Simulation summary

| crystal | symmetry | case | measured | method | remark | result |
|---|---|---|---|---|---|---|
| Ni4CuSe8 | F-43m | - | - | PBEsol+DMFT | - | long-time d-shell moment in the paramagnet (maximum over sites) 0.106 μB; largest equal-time local magnetic moment of any d shell 1.095 μB; quasiparticle mass enhancement 1/Z 1.145 |
| Sc5Sb4Te | I4/m | - | - | PBEsol | - | ΔH_f -1.05 eV per atom |
| Cd2Hg3S2Se3 | Cm | -3.6% biaxial strain in the (100) plane | - | MACE-MPA-0 (machine-learned potential) | - | strain energy 14.12 meV atom⁻¹; ⟨σ_∥⟩ (tension positive) -2.140 GPa |
| Ru2CoNiAl4 | Immm | - | - | SCAN | - | average DOS within approximately ±0.4 eV of the Fermi level 0.318 states/eV per atom |
| Ti3AuIn2 | P4/mmm | (001) biaxial strain, ε_∥ = +3%, ε_⊥ = 0 | - | r2SCAN | - | nearest-neighbor distance averaged over all atoms 2.959 Å; min. In–1NN distance 3.053 Å; distance from indium to the furthest atom in its first coordination sphere 3.069 Å |
| AgCrTe2 | Cm | - | - | HSE06 | not the ground state | net magnetization 0.00 μ_B/atom |
| BaPb | P-1 | - | - | HISS | - | calculated bandgap energy 0.00 eV |
| Co3Pd5 | Pmm2 | - | - | SevenNet-0 (machine-learned potential) | - | modulus of rigidity (Hill average) 48.70 GPa; Young's modulus E in the Hill approximation 133.1 GPa; ν_H 0.367; v_L (polycrystal) 4.700 km s⁻¹; polycrystalline shear wave velocity 2.157 km s⁻¹; Θ_D (elastic) 299.8 K |
| Ca4Ni4Si3Ge | R3 | - | - | r2SCAN | - | a-axis lattice constant 8.671 Å; length of lattice vector c 10.59 Å; D_calc 3.988 g/cm^3; nearest-neighbor distance averaged over all atoms 2.451 Å; min. Ca–1NN distance 2.945 Å; distance from calcium to the furthest atom in its first coordination sphere 3.763 Å |
| AgAlSiO4 | I-4 | - | - | PBEsol | - | atomic volume 13.6 Å³/atom |
| GaNbF8 | Cmmm | - | - | r2SCAN+D3(BJ) | doubtful: two programs disagree under rev-vdW-DF2 | atomic volume 12.2 Å³/atom |
| HgSe (mercuric selenide) | P3221 | - | HgSe (F-43m): volume = 28.15 Å³/atom (diffraction) | HSE06 | - | atomic volume 29.3 Å³/atom |
| FeSi-type PdAl | - | - | - | HSE06 | - | calculated bandgap energy 0.00 eV |
| SiH2Br2 | C2/c | at 4 GPa | - | r2SCAN+D3(BJ) | - | calculated bandgap energy 5.02 eV |
| C6H2Cl2O4 | P21/c | at 6 GPa | - | r2SCAN+D3(BJ) | without LO-TO splitting | highest phonon wavenumber at q = 0 (without LO–TO splitting) 3061 1/cm |
| Cs2Sr2PAs | P4mm | -1.5% biaxial strain in the (001) plane | - | PBEsol | - | atomic volume 38.0 Å³/atom |
| Ni7Zn3 | C2/m | ISPIN = 1 | - | r2SCAN | - | atomic volume 11.1 Å³/atom |
| MgHg7Te8 | I-42m | - | - | r2SCAN | - | ΔH_f -0.30 eV per atom |
| InZnI3 | C2/m | - | - | AK13 | - | median ħω of optical transitions 6.178 eV |
| T′-lanthanum cuprate | - | - | - | SCAN | - | calculated bandgap energy 0.00 eV |
| ScMnGe | P4/nmm | - | - | PBEsol | - | a-axis lattice constant 3.788 Å; length of lattice vector c 6.722 Å; D_calc 5.942 g/cm^3; nearest-neighbor distance averaged over all atoms 2.568 Å |
| SrPbSn2O6 | I-42m | +3% biaxial strain in the (100) plane, other dimensions held | - | HSE06 | - | strong-absorption onset (α = 10 μm⁻¹) 4.521 eV; 589 nm reflectivity 12.94 %; index of refraction n for 589 nm light 2.123; imaginary part of the refractive index at 589 nm 0.000; index of refraction n for 193 nm light 2.288; imaginary part of the refractive index at 193 nm 1.015 |
| Au6Al | R-3 | at 15 GPa | - | r2SCAN | - | atomic volume 15.9 Å³/atom |
| Mo3Co3Ru2 | Pmm2 | - | - | r2SCAN | - | DOS spin polarization near E_F -33.86 %; largest atomic spin magnetic moment 2.046 μB |